Simulation summary

PBEsol gives rhombohedral indium oxide(0001) (4.9 Å film) a calculated E_gap of 1.21 eV. In the lab, bulk In2O3 (corundum (α), R-3c) shows an optical gap of 3.7 eV. PBE predicts that Nb2SiN in P4/mmm has a calculated E_gap of 0.00 eV. PBEsol gives a (10-10)-oriented surface of SiC (silicon carbide) in P63/mmc, No. 194 (9.9 Å film) a calculated E_gap of 0.00 eV. When bulk SiC (4H polytype, P63mc) is measured, the band gap is 3.26 eV. r2SCAN gives a 2D slab of MoSeTe in P63mc, No. 186 (2 layers) a calculated E_gap of 0.81 eV.